DFT results

Cr2Hf2C3 in #2, Mo incorporated on the Cr sublattice, substitution level 1/10 by r²SCAN (remark: doubtful: it includes the strain energy of another functional's geometry) → substitutional energy -0.1 eV
rubidium permanganate (RbMnO4) in #62, (001) surface plane, film thickness 11.4 Å by PET-OMat-S (machine-learned potential) → surface energy σ 0.1 J/m²
PbSnSe2 in #65 by r²SCAN+rVV10 → calculated E_gap 0.0 eV
(010) Hg2ZnSeTe2 surface in #8, film thickness 6.6 Å by PET-OMat-S+D3(BJ) (machine-learned potential) → surface energy σ 0.3 J/m²
Ta2Nb2Pt5 in Immm by r²SCAN → atomic volume 16 A^3/atom
(110) TbHg surface in #221, film thickness 5.2 Å by r²SCAN → vacuum work function 3.3 eV
Al8AsP3Sb4 in #5 by r²SCAN → formation enthalpy -0.5 eV atom⁻¹
In2AlPAs2 in #164, neutral P interstitial, periodic cell with 24 atoms by optB88-vdW → DOS near EF (about ±0.4 eV) 0.284 states/eV per atom
VW8 in #139 by HSE (remark: doubtful: it includes the strain energy of another functional's geometry) → formation enthalpy -0.1 eV atom⁻¹
ordered In0.75Ga0.25As in #160, neutral interstitial H atom, periodic cell with 48 atoms by r²SCAN (remark: doubtful: the moment doesn't fit the electron count, so bands are partly filled on this k-mesh) → calculated HOMO-LUMO gap 0.000 eV
In2Al4As3Sb3 in #156, P incorporated on the As sublattice (site 1 of 3), substitution level 1/9 by HSE → calculated max. energy gap near EF 0.396 eV, calculated HOMO-LUMO gap 0.396 eV
Zr5Fe2Pd in #140, Ni incorporated on the Fe sublattice, substitution level 1/8 by r²SCAN → DOS near EF (about ±0.4 eV) 0.879 states/eV per atom
Sr4Cu4Sc3AlN4 in I4mm by GGA-PBEsol → formation enthalpy -0.5 eV atom⁻¹
Pd8CuAuIn6 in I4/mmm by GGA-PBEsol → formation enthalpy -0.4 eV atom⁻¹
Pb7S6Se in #148, neutral S on the Pb site (next to 5 S and 1 Se), periodic cell with 28 atoms by BEEF-vdW → calculated max. energy gap near EF 0.469 eV, calculated HOMO-LUMO gap 0.469 eV
AlInGa6Te4Se4 in #1 by LDA → average electron effective mass 0.12 m0
InGa4N2As3 in R3m, (11-20) surface, 5.6 Å film by HSE (remark: doubtful: the cell's symmetry or starting geometry may have kept it from a lower structure) → conduction band minimum below the vacuum level 4.2 eV
Fe4Co3PtNi2 in #99 by EAM (force field) → Voigt–Reuss–Hill shear modulus 62.63 GPa, E_Hill 168.6 GPa, elastic constant C11 212.1 GPa, elastic constant C12 172.5 GPa, elastic constant C13 164.6 GPa, elastic constant C33 211.6 GPa
Ba2Sr2PbGeS8 in Pm by r²SCAN → mean bond length at the Ge site for 4-fold coordination 2.220 Å, mean bond length at the Pb site for 4-fold coordination 2.455 Å
OsRuP4 in P2/m, Co substituting for Ru, 1 in 8 by HSE → calculated max. energy gap near EF 1.056 eV, calculated HOMO-LUMO gap 1.056 eV, net spin magnetisation per cell 1 Bohr magnetons, largest on-site spin moment 1.018 Bohr magnetons
(100) Mn3Ni surface in #139, film thickness 7.0 Å by r²SCAN → magnetization M 2.8 μB/atom
TaFe2Sn in #225, neutral vacancy on the Sn sublattice, relative to the pure elements, supercell of 32 atoms by PET-OMat-S (machine-learned potential) (remark: not the ground state) → defect formation enthalpy ΔHf 2.3 eV
ScRuSi in P-62m, Sn substituting for Si (9-fold site), 1 in 9 by rMS-RPBEl → DOS near EF (about ±0.4 eV) 0.293 states/eV per atom
gallium nitride (GaN), slab model of the (110) surface, ca. 8 Å thick, outermost gallium exchanged for aluminum by vdW-DF3-opt1 → DOS near EF (about ±0.2 eV) 0.059 states/eV per atom
tantalum pentoxide (Ta2O5) in #59 by HSE → calculated max. energy gap near EF 3.902 eV, calculated HOMO-LUMO gap 3.902 eV [expt.: Ta2O5 (phase not stated): band gap = 4.0 eV]
SnI2 in C2/m by HISS → calculated max. energy gap near EF 2.387 eV, calculated HOMO-LUMO gap 2.387 eV [expt.: band gap = 2.4 eV]
In3Al3P2As4 in #156, neutral P on the As site (site 4 of 4), relative to the pure elements, supercell of 48 atoms by SevenNet-l3i5 (machine-learned potential) → defect formation enthalpy ΔHf -0.3 eV
germanium difluoride (GeF2) in #19 by r²SCAN+rVV10 → unit-cell edge length a 4.471 Å, unit cell dimension b 5.108 Å, cell length c 8.016 Å [expt.: a = 4.682, b = 5.158, c = 8.312 Å (diffraction, on the paper's own axes)]
Mg3Si2 in #127, As incorporated on the Si sublattice, substitution level 1/16 by optPBE-vdW (remark: doubtful: it includes the strain energy of another functional's geometry) → substitutional energy -0.6 eV
fluorite plutonium dioxide, neutral vacancy on the O sublattice, periodic cell with 24 atoms by r²SCAN → net spin magnetisation per cell 34 Bohr magnetons, largest on-site spin moment 4.385 Bohr magnetons
WMoIr3Co3 in #187, neutral vacancy on the Ir sublattice, periodic cell with 24 atoms by HSE → DOS near EF (about ±0.4 eV) 0.408 states/eV per atom, spin polarisation near the Fermi level 6.36 %, largest on-site spin moment 1.962 Bohr magnetons
hexagonal zirconium monophosphide in #194, Sc incorporated on the Zr sublattice, 25% Sc-doped by r²SCAN → DOS near EF (about ±0.4 eV) 0.339 states/eV per atom